DFT results

Q: What does MACE-MPA-0 (machine-learned potential) give for PbHg3SeTe3 [P4/mmm]?
A: The second-order elastic constant C44 is 11.21 GPa.

In experiments on unstrained HgS (P3121), the band gap is 2.0 eV (red form).
Q: What does B3PW91 give for hexagonal mercuric sulfide [P6_3mc] (+1.5% biaxial strain parallel to (0001))?
A: The computed electronic band gap is 0.00 eV.

Q: What does PET-OMat-S+D3(BJ) (machine-learned potential) give for wurtzite-derived magnesium germanium nitride (-3% biaxial strain parallel to (001))?
A: The strain energy is 23.87 meV per atom and the average in-plane stress (tensile positive) is -11.42 GPa.

Task: estimate the MACE-MPA-0 (machine-learned potential) result for tetragonal SrHf3O6 [P4/mmm] (remark: without LO-TO splitting).
Answer: top zone-centre optical mode 741 1/cm

Q: What does DFT-PBE give for AlNbO4 [Cmmm] (+0.8% biaxial strain in the (010) plane)?
A: The average volume per atom is 10.7 Å^3/atom.

Task: estimate the DFT-r2SCAN result for tetragonal Ti2TaNbRu4 [P4/mmm].
Answer: average volume per atom 15.1 Å^3/atom

When unstrained Co3Sn2S2 (R-3m) is measured, the volume is 15.54 Å³/atom (diffraction).
Q: What does DFT (LDA) give for rhombohedral Co3Sn2S2 [R-3m] (-1% biaxial strain parallel to (11-20))?
A: The average volume per atom is 14.5 Å^3/atom.

Q: What does DFT-PBEsol give for rhombohedral MgCdS2 [R-3m] (+1.5% biaxial strain parallel to (0001))?
A: The average electron effective mass is 0.28 mₑ.

Q: What does GFN1-xTB (tight binding) give for W3TiS6Se2 [Imm2]?
A: The average DOS within approximately ±0.4 eV of the Fermi level is 0.441 states/eV per atom.

When Sn (I4/mmm) is measured, the volume is 29.51 Å³/atom (diffraction).
Q: What does PET-OMat-S (machine-learned potential) give for bct Sn [I4/mmm]?
A: The average volume per atom is 27.8 Å^3/atom.

Task: estimate the r2SCAN+D4 result for MgSr2TeO6 [P4/mmm].
Answer: formation enthalpy -2.41 eV atom⁻¹

Task: estimate the PBE+D3(BJ) result for orthorhombic InGaPAs [Pmm2] (+0.5% biaxial strain parallel to (100)).
Answer: strain energy 0.530 meV per atom and average in-plane stress (tensile positive) 0.686 GPa

Q: What does DFT-PBE give for orthorhombic YScIn2N4 [Fmmm] (uniaxial strain ε = -1.5% along [010])?
A: The computed electronic band gap is 1.26 eV.

Task: estimate the DFT-PBE result for Pb2CdSeTe2 [P-3m1].
Answer: G_H 17.35 GPa, Hill-averaged Young's modulus 45.99 GPa, second-order elastic constant C11 67.12 GPa, second-order elastic constant C12 32.70 GPa and second-order elastic constant C13 33.24 GPa

Task: estimate the DFT-PBEsol result for LiAg3 [I4/mmm] (+1% biaxial strain in the (001) plane).
Answer: average volume per atom 16.1 Å^3/atom

Task: estimate the PET-OMAD-S (machine-learned potential) result for Ti4VCN4 [Immm] (-0.5% biaxial strain in the (001) plane).
Answer: strain energy 0.812 meV per atom and average in-plane stress (tensile positive) -2.828 GPa

Q: What does DFT-PBEsol give for ZrTa3Si2 [Pmc21] (+3% biaxial strain in the (001) plane, other dimensions held)?
A: The average DOS within approximately ±0.4 eV of the Fermi level is 0.605 states/eV per atom, the strain energy is 39.95 meV per atom and the average in-plane stress (tensile positive) is 11.91 GPa.

Task: estimate the DFT-PBEsol result for AgZn3SbO6 [R-3c].
Answer: average volume per atom 12.3 Å^3/atom

Q: What does DFT-PBEsol give for FeCoNi [I4mm] (at 4 GPa)?
A: The density of states at the Fermi energy is 1.245 states/eV per atom, the mean magnitude of the group velocity on the Fermi surface is 2.473 10⁵ m/s, the spin polarisation of the electronic states near the Fermi level is -70.07 % and the largest on-site spin moment is 2.575 μB.

Q: What does RPBE+D3 give for MgLiBi [P4/nmm]?
A: The formation enthalpy is -0.46 eV atom⁻¹.

Q: What does DFT-r2SCAN give for monoclinic Ge3C [P2/m] (+2.4% biaxial strain parallel to (001))?
A: The a is 6.154 Å, the b is 3.703 Å, the length of lattice vector c is 6.365 Å, the density is 5.264 g cm⁻³, the average nearest-neighbor distance is 2.038 Å and the shortest C nearest-neighbour distance is 1.503 Å.

Task: estimate the PBE+D3 result for GeSSe [P3m1].
Answer: softest optical mode frequency at q = 0 (negative if unstable) 137.2 1/cm

Task: estimate the GFN1-xTB (tight binding) result for trigonal Al5GaP6 [P31m].
Answer: average volume per atom 21.6 Å^3/atom

Experiment gives GaSb (F-43m) a Knoop hardness of 448 kgf/mm² (zincblende, 300 K), a longitudinal speed of sound of 4.26 km/s (298 K), a transverse speed of sound of 2.52 km/s and a Debye temperature of 266 K.
Q: What does AM05 give for gallium antimonide-I?
A: The Vickers hardness (empirical model) is 4.651 GPa, the polycrystalline longitudinal elastic wave velocity v_l is 4.029 km s⁻¹, the transverse acoustic velocity v_T in polycrystalline form is 2.360 km s⁻¹ and the Debye temperature from elastic constants is 254.3 K.